{"formula": "grossite (CaAl4O7)", "xc": "r2SCAN", "mean atomic volume [Å3/atom]": 12.4, "experiment": "volume 12.32 Å³/atom (diffraction)"}